Computed values

[DFT (r2SCAN)] calcium bismuth oxide (Ca4Bi2O) (I4/mmm, tetragonal): electronic permittivity by r2SCAN = 8.69
[r2SCAN, at 300 K with vibrations] FeCo (Fd-3m): volume at 300 K with vibrations by r2SCAN = 11.46 Å³ per atom; vs measured: FeCo (Pm-3m): volume = 11.66 Å³/atom (diffraction)
[G₀W₀@r2SCAN] beta-SV3: lifetime of electrons at 2 eV by G0W0 = 4.9 fs, inelastic mean free path of electrons at 2 eV by G0W0 = 0.5 nm, inelastic mean free path of electrons at 5 eV by G0W0 = 0.3 nm, lifetime of holes at 2 eV by G0W0 = 5.9 fs, inelastic mean free path of holes at 2 eV by G0W0 = 0.6 nm
[DD-RSH-CAM with spin-orbit coupling] Bi2SiO5 (Cmc21): theoretical band gap = 4.7 eV